Calculated properties

We ran PW91 on InMnO3 (P63/mmc) and found that its near-Fermi-level density of states (DOS, window half-width ≈ 0.2 eV) is 0.134 states/eV per atom, its spin polarisation near the Fermi level is 84.87 % and its maximum site-projected spin moment is 3.688 Bohr magnetons. Experimentally, InMnO3 (P63cm) has an ordered moment of 3.25 μB (for Mn, at 1.5 K, by neutron diffraction, on a powder).